With r2SCAN, we obtain for a neutral O vacancy in Sc2BiO [P4/nmm] (32-atom cell, from the pure elements) an E_form of 6.05 eV. With HSE06, we obtain for the (010) surface of orthorhombic CdN2Si [Pna21, #33] (13.3 Å thick film) a conduction band minimum below the vacuum level of 3.54 eV. Calculations on a Vac(Pt)⁰ center (site 6 of 7) in orthorhombic Ni3Pt13 [Amm2, #38] (nickel-rich, 32 atoms/cell) with LDA (remark: doubtful: it includes the strain energy of another functional's geometry) yield an E_form of 1.93 eV. Calculations on the (10-10) surface of trigonal Cu5In4Ni3 [P-3m1, #164] (3.7 Å thick film) with r2SCAN+rVV10 yield an average DOS within approximately ±0.2 eV of the Fermi level of 0.351 states/eV per atom. Calculations on a Bi(Sb) center in tetragonal Au2In2SbSn [P-4m2, #115] (site fraction 1/4) with OFR2 yield an average DOS within approximately ±0.4 eV of the Fermi level of 0.413 states/eV per atom. With r2SCAN, we obtain for La3Au2Si4 [C2/m] an average DOS within approximately ±0.2 eV of the Fermi level of 0.478 states/eV per atom. With HSE06, we obtain for the (001) surface of LiScF4 [I41/a] (12.5 Å film) a calculated direct gap Eg,dir of 8.503 eV. With HISS, we obtain for Te substituting for I (site 2 of 3) in SnI2 [C2/m] (1 in 18) a total magnetization of the cell of 1 μ_B and a largest local magnetic moment (spin contribution) of 0.590 μ_B. Calculations on tetragonal Ag3Al3Cu [I4mm, #107] with MACE-MPA-0 (machine-learned potential) (remark: doubtful: it relaxed to a cell whose proportions differ from the given one's by over 8%) yield a second-order elastic constant C44 of 18.10 GPa, a Hill-averaged Poisson ratio of 0.401, a longitudinal sound velocity vl (polycrystalline) of 3.942 km s⁻¹, an aggregate shear-wave velocity VS of 1.605 km s⁻¹ and a θD^el of 215.4 K. In the lab, bulk As (Cmce) shows a band gap of 0.29 eV (quoted from a scanning tunnelling study). With GW (G₀W₀@HSE06), we obtain for an atomically thin sheet of gray As (1-layer slab) a calculated direct gap Eg,dir of 3.733 eV. With r2SCAN+rVV10, we obtain for a Zr(Nb) center (site 2 of 2) in hexagonal CN4Nb3Ta2 [P-6m2, #187] (site fraction 1/12) a substitution energy of -0.18 eV. Calculations on a Vac(Au)⁰ center (next to 6 Ba and 1 Pd) in rhombohedral AgAu2Ba6Pd [R3, #146] (simulation box of 30 atoms) with PBEsol yield an average DOS within approximately ±0.4 eV of the Fermi level of 0.758 states/eV per atom. With HSE06, we obtain for Pt substituting for Pd in Mg2PdO4 [Cmmm] (1 in 4) a substitution energy of -0.50 eV. With rSCAN, we obtain for the (001) surface of orthorhombic CaMgS2 [Cmcm, #63] (10.9 Å thick film) (remark: doubtful: it includes the strain energy of another functional's geometry) a surface formation energy of 0.34 J/m². Calculations on hexagonal Cd3Gd [P63/mmc, #194] with PBEsol yield a magnetic moment per atom of 1.81 μ_B/atom. Calculations on the (100) surface of orthorhombic PbS2SeSn2 [Cmc21, #36] (11.3 Å thick film) with PBEsol yield a conduction band minimum below the vacuum level of 3.72 eV. Calculations on orthorhombic CHf3N2Nb [Imm2, #44] with PET-MAD-S 1.6 (machine-learned potential) yield an average volume per atom of 13.1 Å³/atom. With r2SCAN+SOC, we obtain for monoclinic Sb2TiZr [P21, #4] an average volume per atom of 21.3 Å³/atom. Calculations on a Ga(Al) center in tetragonal AlMgY2 [P4/mmm, #123] (site fraction 1/8) with HSE06 yield an average DOS within approximately ±0.4 eV of the Fermi level of 0.554 states/eV per atom. Calculations on a Si(Ge) center in tetragonal As2GeLa4 [I-42d, #122] (site fraction 1/4) with HSE12 yield an average DOS within approximately ±0.4 eV of the Fermi level of 0.686 states/eV per atom. With PBEsol, we obtain for hexagonal Ga3Ir2Mg3Rh [P-62m, #189] a lowest zone-center optical phonon frequency (negative if imaginary) of 74.66 1/cm. With HSE06, we obtain for the (100) surface of orthorhombic BaBi2CaZn [Cmc21, #36] (9.5 Å thick film) a calculated Eg of 0.74 eV. Calculations on the (001) surface of UCuO4 [P21/c] (11.4 Å film) with PBEsol yield an average DOS within approximately ±0.2 eV of the Fermi level of 0.587 states/eV per atom. Calculations on Sn substituting for In in InAl4P3Sb2 [R3m] (1 in 4) with vdW-DF2 yield a calculated HOMO-LUMO gap of 0.000 eV. With r2SCAN+D3(BJ)-ATM, we obtain for a Se(O) center in inverse perovskite GeOSr3 [Pnma, #62] (site fraction 1/8) a substitution energy of 3.21 eV. With HSE06, we obtain for rhombohedral Cs3K3SSe3Te2 [R3, #146] a hole eff. mass (directional harmonic avg.) of 2.582 m_e and a ΔH_mix relative to CsKTeSe (P3m1) and CsKSSe (P3m1) of 5.028 meV per atom. Calculations on a Br(Te) center in rhombohedral Li2O6PdTe [R3, #146] (site fraction 1/4) with DD-r2SCANH (remark: doubtful) yield a calculated largest energy gap near the Fermi level of 2.427 eV. Calculations on monoclinic Al2B2GaInSb6 [C2, #5] with PBEsol yield a longitudinal sound velocity vl (polycrystalline) of 4.402 km s⁻¹, an aggregate shear-wave velocity VS of 2.434 km s⁻¹ and a θD^el of 273.3 K. Calculations on the (10-10) surface of Sc3RhAl3Si2 [P-62m] (11.4 Å film) with r2SCAN yield an average nearest-neighbor distance ⟨dNN⟩ of 2.613 angstrom, a slab thickness between the outermost nuclei of 10.20 angstrom and a minimum distance between any two atoms of 2.535 angstrom. Calculations on the (010) surface of TiW [Cmme] (4.5 Å film) with PBEsol yield an average DOS within approximately ±0.2 eV of the Fermi level of 1.972 states/eV per atom. Calculations on a Vac(Sb)⁰ center (site 1 of 6) in trigonal Ga5InSb6 [P3m1, #156] (36-atom cell, chemical potentials of the pure elements) with HSE06 (remark: doubtful: it includes the strain energy of another functional's geometry) yield an E_form of 3.61 eV. Experimentally, HgS (phase not stated) has an ionisation energy of 5.9 eV (photoelectric threshold). Calculations on the (001) surface of tetragonal HgS [P42/mnm, #136] (12.5 Å thick film) with PBEsol yield an ionization energy of 5.66 eV.